## Ag2TaNbO6 [R3]
DFT (r2SCAN) results
volume: 13.5 Å^3/atom

## trigonal S1 Se1 Ti1 [P-3m1], uniaxial strain ∥ [1-100]: +1%
GFN1-xTB (tight binding) results
remark: doubtful: it relaxed to a cell whose proportions differ from the given one's by over 8%
volume: 18.3 Å^3/atom

## cubic cesium sodium iron fluoride (Cs2NaFeF6) [Fm-3m], -3% equibiaxial strain in (001)
DFT-PBEsol results
volume: 16.0 Å^3/atom
experiment: unstrained Cs2NaFeF6 (Fm-3m): volume = 16.68 Å³/atom (diffraction)

## Ti3NbSi4 [Pmmm]
TPSS results
volume: 14.6 Å^3/atom

## RbPbI2Br [P4/mmm], at 2 GPa
DFT-PBE results
volume: 44.3 Å^3/atom

## NiSb [Fm-3m]
DFT (LDA) results
volume: 17.1 Å^3/atom
experiment: NiSb (P63/mmc): volume = 17.22 Å³/atom (diffraction)

## Sn7Si [P-43m]
MACE-MPA-0 (machine-learned potential) results
volume: 33.4 Å^3/atom

## orthorhombic stannic oxide [Fddd]
PET-OMAD-S+D3(BJ) (machine-learned potential) results
volume: 22.4 Å^3/atom
experiment: SnO2 (P42/mnm): volume = 11.92 Å³/atom (diffraction)

## trigonal tin zirconium sulfide (SnZrS4) [P-3m1]
r²SCAN+D3(BJ) results
volume: 22.8 Å^3/atom

## trigonal S3 Se1 Ti1 W1 [P3m1], +0.75% equibiaxial strain in (0001)
PBE+D3(BJ) results
volume: 18.6 Å^3/atom

## trigonal Be2 C1 Ca1 S1 [P3m1], +3.6% equibiaxial strain in (0001)
revPBE results
volume: 14.1 Å^3/atom

## LaAlNb2O8 [C2]
MACE-MPA-0+D3(BJ) (machine-learned potential) results
volume: 13.2 Å^3/atom

## TaNbCN [P-6], +1% uniaxial strain along [0001]
DFT-PBE results
volume: 12.0 Å^3/atom

## monoclinic Mn-Fe compound MnFe3 [C2/m]
MACE-MPA-0 (machine-learned potential) results
remark: doubtful
volume: 10.6 Å^3/atom

## orthorhombic Ge1 Ni1 Pt1 Si1 [Pmc21]
SevenNet-0 (machine-learned potential) results
volume: 14.5 Å^3/atom

## tetragonal vanadium disulfide [P42/mnm]
DFT-PBEsol results
volume: 16.7 Å^3/atom